With DFT-HSE06, we obtain for the Cu₂AgPt (1 0 0) surface (#139) (slab thickness = 6.0 Å) (remark: doubtful) a DOS near EF (about ±0.2 eV) of 0.194 states/eV per atom.
Calculations on a freestanding sheet of Sn₃MgO₄ (#12) (1L) with DFT-r2SCAN yield an IP of 5.27 eV.
With DFT-HSE06, we obtain for a S dopant on an As site (SAs) (site 2 of 3) in Ga₇P₃As₃Sb (#44) (1/6 substitution) a computed width of the largest electronic gap close to EF of 1.107 eV and a computed energy gap between occupied and unoccupied states of 0.000 eV.
Calculations on a freestanding sheet of CoFePI (#25) (1L) with r²SCAN+rVV10 yield a DOS near EF (about ±0.2 eV) of 0.551 states/eV per atom.
With DFT-r2SCAN, we obtain for RuAgCsCl₆ (#149) (remark: doubtful: the cells may be in different spin or electronic states, so their differences needn't come from the stated change) a largest local spin magnetic moment μ_spin of 1.207 Bohr magnetons.
Calculations on an Ag dopant on a Hg site (AgHg) (next to 1 Se and 3 Te) in Hg₂Cd₄Se₃Te₃ (#156) (1/6 substitution) with DFT-r2SCAN yield an a-axis lattice constant of 4.467 angstrom, a length of lattice vector c of 22.03 angstrom, an average bond length at the dopant site (4 nearest neighbors) of 2.704 angstrom and a volumetric strain based on volume per atom of -0.994 %.
With DFT (LDA), we obtain for a P dopant on a Se site (PSe) (site 3 of 4) in Mo₃TaS₄Se₄ (#1) (1/8 substitution) (remark: doubtful: it includes the strain energy of another functional's geometry) a substitution energy of 1.27 eV.
Calculations on Cd substituting for In (site 2 of 3) in Hf6In5Sb (Cmmm) (1 in 15) with DFT-HSE06 (remark: doubtful: it includes the strain energy of another functional's geometry) yield a substitution energy of 0.43 eV.
Calculations on a neutral vacancy on the Pt sublattice (VPt) (8-fold site) in CaCu5-type Pt₅Sr (supercell size: 36 atoms) with DFT-HSE06 yield a DOS near EF (about ±0.4 eV) of 0.526 states/eV per atom.
With r²SCAN+SOC, we obtain for the (10-11) surface of RuPt (R-3m) (7.0 Å film) a DOS near EF (about ±0.2 eV) of 1.129 states/eV per atom.
Calculations on TaNb4Mn5 (P4/mmm) with DFT-PBEsol yield a bulk modulus of 243 GPa.
With r²SCAN+rVV10, we obtain for a Fe dopant on a Zn site (FeZn) in LiNbO3-type zinc metagermanate (1/8 substitution) (remark: doubtful: the run may have ended in a false, metastable or unconverged electronic or spin state) a total spin magnetic moment of the cell of 4.074 Bohr magnetons.
Calculations on the Ni₂Fe₃Mn (1 1 0) surface (#99) (slab thickness = 6.0 Å) with DFT-PBEsol yield a DOS near EF (about ±0.2 eV) of 1.152 states/eV per atom, a spin polarization near the Fermi level of -57.89 % and a largest local spin magnetic moment μ_spin of 3.587 Bohr magnetons.
Calculations on the Mn₂AsSb (11-20) surface (#187) (slab thickness = 3.7 Å) with HISS yield a work function of 4.95 eV.
Calculations on Au₂SrGe₂ (#129) with PET-OMat-S (machine-learned potential) (remark: without LO-TO splitting) yield an ω_max(Γ) of 188 cm⁻¹.
Calculations on the OsK₂RbO₄ (1 0 0) surface (#119) (slab thickness = 15.8 Å) with DFT-PBEsol yield a surface energy per unit area of 0.48 J m⁻².
Calculations on a neutral Nb-on-Mo antisite (next to 3 C and 3 N) in NbMo3C2N2 (P-6m2) (32-atom cell) with DFT-PBEsol yield a DOS near EF (about ±0.4 eV) of 0.266 states/eV per atom.
Calculations on elemental lead (#141) with MGGAC yield a DOS near EF (about ±0.4 eV) of 0.561 states/eV per atom.
With BEEF-vdW, we obtain for LiNiF3 (R-3) a largest local spin magnetic moment μ_spin of 1.638 Bohr magnetons.
Calculations on AlIn3O6 (Imm2) with DFT-HSE06 (remark: doubtful: the cell and its end members may not have kept one structure) yield an E_mix (ref. Al₂O₃ and In₂O₃, both P63/mmc) of 159.4 meV atom⁻¹.
Calculations on a thin film exposing the (110) face of Ti₆C₅ (thickness of about 9 Å, with substitution of the outermost Ti by Zr) with DFT-HSE06 yield a DOS near EF (about ±0.2 eV) of 0.335 states/eV per atom.
Calculations on an O dopant on a F site (OF) (2-fold site) in AgPdF₄ (#15) (1/16 substitution) with DFT (LDA) yield a DOS near EF (about ±0.4 eV) of 0.449 states/eV per atom.
With DFT-HSE06, we obtain for a neutral Pd vacancy (site 1 of 3) in Zr3Pd5 (P4/mmm) (32-atom cell, Zr-rich) (remark: doubtful: it includes the strain energy of another functional's geometry) a ΔEf of 1.37 eV.
Calculations on a Se dopant on a Te site (SeTe) (6-fold site) in rhombohedral dibismuth tritelluride (#166) (1/21 substitution) with DFT (LDA) yield a substitution energy of -0.18 eV.
With DFT-r2SCAN, we obtain for S substituting for O (site 1 of 2) in Ir2CuO6 (P42/mnm) (1 in 24) an a-axis lattice constant of 4.494 angstrom, a length of lattice vector c of 9.431 angstrom, an average bond length at the dopant site (3 nearest neighbors) of 2.152 angstrom and a volumetric strain based on volume per atom of 2.322 %.
With CAM-B3LYP, we obtain for a neutral vacancy on the P sublattice (v_P) in VMnMgP₂O₈F₂ (#2) (supercell size: 30 atoms) (remark: doubtful) a computed width of the largest electronic gap close to EF of 4.169 eV, a computed energy gap between occupied and unoccupied states of 4.169 eV and a total spin magnetic moment of the cell of 7 Bohr magnetons.
With DFT-r2SCAN, we obtain for a Ti dopant on an In site (TiIn) (site 2 of 5) in GaIn₅As₂Sb₄ (#8) (1/15 substitution) a substitution energy of 0.38 eV.
With DFT-PBEsol, we obtain for the V₂Ti₂HfN₅ (1 1 0) surface (#139) (slab thickness = 8.5 Å) a surface energy per unit area of 1.31 J m⁻².
With BLYP, we obtain for a neutral vacancy on the Si sublattice (VSi) in Ga₂Ta₅Si (#69) (supercell size: 32 atoms) a DOS near EF (about ±0.4 eV) of 0.574 states/eV per atom.
Calculations on Ge substituting for Al in NbPd2Al (P4/mmm) (1 in 8) with DFT-HSE06 yield a substitution energy of 1.44 eV.
Calculations on CoGeO3 (C2/c) with DFT-r2SCAN yield a largest local spin magnetic moment μ_spin of 2.652 Bohr magnetons. Measurements on CoGeO3 (C2/c) find an ordered moment of 2.86 μB (single crystal, for Co, 3 K, single-crystal neutron diffraction).
With DFT-HSE06, we obtain for a neutral Y vacancy in CaY6Se8 (Fm-3m) (60-atom cell, from the pure elements) (remark: doubtful: it includes the strain energy of another functional's geometry) a ΔEf of 0.98 eV.